Computed values

orthorhombic Nb₅Ni₂B₅ (Cmcm)
functional: r2SCAN
atomic volume: 11.2 Å^3/atom

tetragonal HgAs₂ (P4₁2₁2)
functional: r2SCAN
ρ: 7.07 g/cm^3
cohesion energy: 2.03 eV per atom

orthorhombic ZrTe₃ (Cmcm), (061)-oriented surface
functional: r2SCAN+D4
surface formation energy: 0.17 J m-2

tetragonal Zr₂OsPtSb₂ (I4̄2d)
functional: r2SCAN
ρ: 10.48 g/cm^3
E_hull (compound itself excluded from the hull): -142 meV per atom
cohesion energy: 5.98 eV per atom

monoclinic CaV₆O₁₆ (Pm)
functional: r2SCAN
E_form: -2.59 eV per atom

orthorhombic HfTiO₄ (Pca2₁), (100)-oriented surface
functional: r2SCAN
surface formation energy: 1.40 J m-2

monoclinic CuB₆Se₂ (C2/c)
functional: r2SCAN
atomic volume: 12.5 Å^3/atom

tetragonal Ba₃PdO₄ (I4/mmm)
functional: r2SCAN+rVV10
B0: 93 GPa

orthorhombic PbSn₂TeSe₂ (Pnma), temperature: 600, bands: hse06, carriers: electrons, doping: 19
functional: strained cells' stresses (r2SCAN+rVV10)
AMSET input longitudinal modulus: 49 GPa

triclinic CuOsF₆ (P1̄)
functional: r2SCAN+U
E_form: -1.88 eV per atom

trigonal ScTi₂Ru₃ (P3̄m1), (123̄2)-oriented surface
functional: r2SCAN
surface formation energy: 2.69 J m-2

orthorhombic SmNiH₃ (Cmcm), (010)-oriented surface
functional: r2SCAN
surface formation energy: 0.79 J m-2

rhombohedral Li₂TaNbO₆ (R3)
functional: r2SCAN
lattice thermal conductivity along the most conductive direction at room temperature (BTE, r2SCAN): 5.87 W/(m K)

BaCu2SnTe4 (Ama2)
functional: HSE06
calculated band-gap energy: 1.01 eV

monoclinic Cs₃Na₂TlV₂O₈ (Pm)
functional: HSE06
calculated band-gap energy: 5.28 eV

tetragonal PtAuGa₄ (P4/mmm)
functional: r2SCAN
bandwidth of hyperbolic dispersion: 0.00 eV
chroma C*: 13
L*: 81
red–green coordinate a*: 10
CIELAB yellow-blue coordinate b*: 9
lowest plasma energy ħω_p over all polarisations: 7.44 eV

tetragonal CoZnInGa (P4₂nm), (211)-oriented surface, treated as non-magnetic
functional: r2SCAN
surface formation energy: 1.26 J m-2

rhombohedral Li₃Pt₄Ge (R3̄m), spin-orbit: if heavy
functional: the bands' velocities (r2SCAN, with PBEsol's spin-orbit correction)
ħω_p (r2SCAN, incl. any SOC correction): 5.17 eV

MAX-phase Zr₂InN
functional: anisotropic Eliashberg theory in r2SCAN
anisotropic Eliashberg Tc (r2SCAN): 0.6 K

cubic Rb₆CaF₈ (Fm3̄m)
functional: r2SCAN
B0: 29 GPa

tetragonal VO(AsO₄) (P4/n)
functional: r2SCAN+U
total magnetic moment per atom: 0.00 μB/atom

tetragonal CdSiSb₂ (I4̄2d)
functional: r2SCAN+rVV10
total magnetic moment per atom: 0.00 μB/atom

rhombohedral MgZnSc₃SbS₈ (R3m)
functional: HSE06
calculated minimum direct energy gap: 1.98 eV
ρ: 3.27 g/cm^3
E_hull (compound itself excluded from the hull): 36 meV per atom

orthorhombic SiC (Pbca)
functional: r2SCAN
optical dielectric constant calculated with r2SCAN: 6.45
expt.: SiC (F-43m): electronic permittivity 6.52

MoNOF7 (P-1)
functional: r2SCAN+rVV10
B0: 24 GPa

trigonal LiMg₆B₂ (P3m1), spin-orbit: if heavy
functional: anisotropic Eliashberg theory in r2SCAN
anisotropic Eliashberg Tc with the r2SCAN functional (incl. SOC correction, if any): 55.4 K

monoclinic Na₂GaAlSn₄ (P2₁), (101)-oriented surface
functional: r2SCAN
surface formation energy: 0.56 J m-2

tetragonal HfZr₂TiN₄ (P4/mmm)
functional: r2SCAN
atomic volume: 11.4 Å^3/atom

tetragonal Li₂CuIn₂AlTe₆ (I4̄2d)
functional: HSE06
calculated band-gap energy: 2.04 eV

tetragonal CdZnS₂ (P4̄m2)
functional: r2SCAN
E_form: -0.88 eV per atom

monoclinic Be₅Si₂N₆ (Cm), treated as non-magnetic
functional: HSE06
E_form: -1.20 eV per atom

orthorhombic Ga₂SbAs (Pmn2₁)
functional: HSE06
calculated minimum direct energy gap: 0.55 eV
expt.: GaAs0.5Sb0.5 (alloy, F-43m): band gap 0.81 eV